Compound  Space group  Case  Functional  Remark  Result  measured
Sc3WN5  C2/m, #12  -  r2SCAN  -  cell volume per atom 12.2 A^3/atom  -
SnSi5  P2/m, #10  -  r2SCAN  -  crystal density 3.26 g/cm3; atomization energy per atom 4.39 eV atom⁻¹; DOS at EF 0.064 per eV per atom  -
LiV4TlC42S8  P1, #1  -  r2SCAN  the magnetic order is undecided  highest magnetic moment on any atom 1.33 μB; magnetization 0.10 T; magnitude of the spin polarization at the Fermi level 70 %  -
TiTaMn6  Fm-3m, #225  (110) surface plane  r2SCAN  -  E_surf 2.24 J/m2  -
LaTi4Sb12  Im-3, #204  -  r2SCAN  -  G-modulus 22 GPa; elastic modulus 60 GPa  -
Sr2MgAlN3  Pc, #7  -  r2SCAN  -  crystal density 4.28 g/cm3; atomization energy per atom 4.39 eV atom⁻¹  -
K7Ti7SbTe13  P1, #1  -  r2SCAN  -  G-modulus 19 GPa; elastic modulus 49 GPa  -
PdHf2O6  Pca21  -  r2SCAN+rVV10  -  E_f -2.71 eV atom⁻¹  -
YFeO3  R3m, #160  -  r2SCAN  -  highest magnetic moment on any atom 3.70 μB; magnetization 0.00 T; energy of the lowest non-ferromagnetic order relative to the ferromagnetic state -211 meV per magnetic atom  YFeO3 (Pnma): saturation magnetisation = 0.0105 T (orthoferrite, weak net moment)
NaSrI3  R-3, #148  -  r2SCAN  -  E_f -1.75 eV atom⁻¹  -
Lu2CuFeO5  R3m  -  r2SCAN+U  -  highest magnetic moment on any atom 3.87 μB; magnetization 0.00 T; energy of the lowest non-ferromagnetic order relative to the ferromagnetic state -171 meV per magnetic atom  -
HfMo2O6  P21/c  -  r2SCAN  -  cell volume per atom 11.4 A^3/atom  -
ScS2  P2_1/c, #14  -  r2SCAN+rVV10  -  calculated E_gap 0.25 eV  -
Mn3WO6  R3, #146  -  r2SCAN+U  -  E_f -2.13 eV atom⁻¹  -
BiCuInSe4  P2_1/m, #11  -  r2SCAN+rVV10  -  net magnetic moment μ 0.00 μB/atom  -
SrGa2GeSiO8  P2_1/c, #14  -  r2SCAN  -  clamped-ion permittivity ε∞ computed with the r2SCAN functional 2.78  -
Ta4SnAs5  C2/m, #12  -  r2SCAN+rVV10  -  crystal density 10.90 g/cm3; ΔE vs. competing phases 46 meV/atom; atomization energy per atom 5.73 eV atom⁻¹; DOS at EF 0.20 per eV per atom  -
Na4TcSe5  P-1  no spin  r2SCAN  -  crystal density 4.11 g/cm3; atomization energy per atom 3.11 eV atom⁻¹; DOS at EF 0.336 per eV per atom  -
W6Ge  P21/m  -  r2SCAN  -  net magnetic moment μ 0.00 μB/atom  -
SrI2  Fm-3m, #225  -  r2SCAN  -  cell volume per atom 43.3 A^3/atom  SrI2 (Pbca): volume = 41.45 Å³/atom (diffraction)
Zn2Ti3O8  P3  -  r2SCAN  -  E_f -2.65 eV atom⁻¹  -
HfMoMn4Al2  P4/mmm, #123  -  r2SCAN  -  net magnetic moment μ 1.39 μB/atom  -
α-Ga2O3  R-3c  -  r2SCAN  -  E_f -2.07 eV atom⁻¹  Ga2O3 (β, C2/m): formation enthalpy = -260.3 kcal/mol (298 K)
Ga2GeO5  Pnnm, #58  -  HSE06  -  calculated Eg^dir 4.48 eV; calculated electronic band gap Eg with SOC included 4.48 eV  -